Simulation summary

compound & symmetry & system & theory & E_f [eV atom⁻¹] & measured \\
\hline
BaMnSbSe4 & C2 & - & r2SCAN & -1.04 & - \\
LiSi2N3 & Cmc21 & - & PBE0 & -1.23 & - \\
CuNiFeS4 & Imma & - & r²SCAN+rVV10 & -0.40 & - \\
ZnGa2O2 & P2_1/c & - & r2SCAN & -1.38 & - \\
Li4SnTe4 & Aea2 & - & HSE06 & -0.84 & - \\
ScInSe3 & Cmc21 & - & r²SCAN+rVV10 & -1.30 & - \\
Ga2HfTaN5 & Pca21 & - & r2SCAN & -1.06 & - \\
SrNb & P4/nmm & - & r2SCAN & 0.05 & - \\
TiWN3 & C2/m & - & r2SCAN & -0.97 & - \\
CrRh3O6 & P2/c & - & r²SCAN+U & -1.33 & - \\
MnP2O7 & Pa-3 & - & r²SCAN+U & -2.18 & - \\
NiIn4C2 & P-3 & spin polarisation off & r2SCAN & -0.04 & - \\
full-Heusler Co2MnSn & - & - & r2SCAN & -0.13 & formation enthalpy = -62.5 kJ/mol, or -0.162 eV per atom (give or take 0.029, at 298 K, by direct synthesis calorimetry) \\
Rb3CoO2 & Pnma & - & r2SCAN & -1.16 & - \\
Lu3O4 & P-1 & - & r2SCAN & -3.60 & - \\
Zn7FeScO10 & Pm & - & r²SCAN+U & -2.00 & - \\
YCuGe & P6_3/mmc & - & r²SCAN+rVV10 & -0.78 & - \\
InTiWN2 & Cmcm & - & r2SCAN & -0.91 & - \\
TlAgSe & P2_1/m & - & r2SCAN & -0.32 & TlAgSe (phase not stated): formation enthalpy = -74.3 kJ/mol, or -0.257 eV/atom (298 K, EMF) \\
Ti4O4N & I4/m & - & r2SCAN & -2.76 & - \\
CaSn8 & P6_3/mmc & - & r2SCAN & -0.10 & - \\
Nb2Cu2Si2Sb & Pmmn & spin polarisation off & r²SCAN+rVV10 & -0.28 & - \\
Pb2ZrO5 & P2_1/c & - & r²SCAN+rVV10 & -2.08 & - \\
PdN2O2F4 & Cmce & - & r2SCAN & -0.73 & - \\